{"formula": "intermetallic Ti4MoNi", "sg": "P4/mmm", "case": "neutral Mo on the Ti site (next to 4 Mo, 1 Ni and 9 Ti), supercell size: 24 atoms, reference: pure elements", "xc": "MACE-MPA-0 (machine-learned potential)", "E_f [eV]": -0.18}
{"formula": "intermetallic Sc5PtIn4(110) surface", "sg": "P4/mmm", "case": "9.2 Å thin film", "xc": "HSE", "calculated energy gap [eV]": 0.00}
{"formula": "HfCoGe", "sg": "P-62c", "xc": "GGA-PBEsol", "near-Fermi-level density of states (DOS, window half-width ≈ 0.4 eV) [states/eV per atom]": 0.450}
{"formula": "intermetallic Ta8CdRh23", "sg": "P4/mmm", "xc": "r²SCAN", "a [Å]": 7.791, "c [Å]": 7.687}
{"formula": "KRb3CdP2 (potassium rubidium cadmium phosphide)", "sg": "R3m", "xc": "GGA-PBEsol", "remark": "doubtful", "⟨ε_∞⟩": 5.059, "static refractive index n(0) averaged over directions": 2.249}
{"formula": "Mn3WO6 (manganese tungsten oxide)", "sg": "R3", "xc": "vdW-DF-cx", "largest on-site spin moment [μB]": 4.387, "experiment": "ordered moment 4.2 μB (Ni3TeO6-type, for Mn, 5 K, neutron powder diffraction)"}
{"formula": "Ti7As2S2", "sg": "Imm2", "case": "Cl substitutional on S, 1/6 substitution", "xc": "r2SCAN+rVV10", "energy of substitution [eV]": 2.32}
{"formula": "double perovskite lanthanum zinc titanate(010) surface", "case": "11.2 Å thin film", "xc": "r2SCAN+rVV10", "electron affinity [eV]": 2.68}
{"formula": "BiInSb2Te6", "sg": "Pm", "case": "nanosheet, 1-layer slab", "xc": "SevenNet-0+D3(BJ) (machine-learned potential)", "cleaving energy [J/m²]": 0.44}
{"formula": "intermetallic YbCd2(10-10) surface", "sg": "P63/mmc", "case": "15.4 Å thin film", "xc": "HSE", "remark": "doubtful: it includes the strain energy of another functional's geometry", "surface energy [J/m²]": 0.67}
{"formula": "Sr3In2P4 (strontium indium phosphide)", "sg": "Pnnm", "case": "(001) face, 6.4 Å thin film", "xc": "TASK", "calculated energy gap [eV]": 0.62}
{"formula": "Cr2Fe5", "sg": "I4/mmm", "case": "(101) surface, 8.4 Å film", "xc": "v2-sregTM", "remark": "doubtful", "net magnetic moment μ [μB/atom]": 1.96}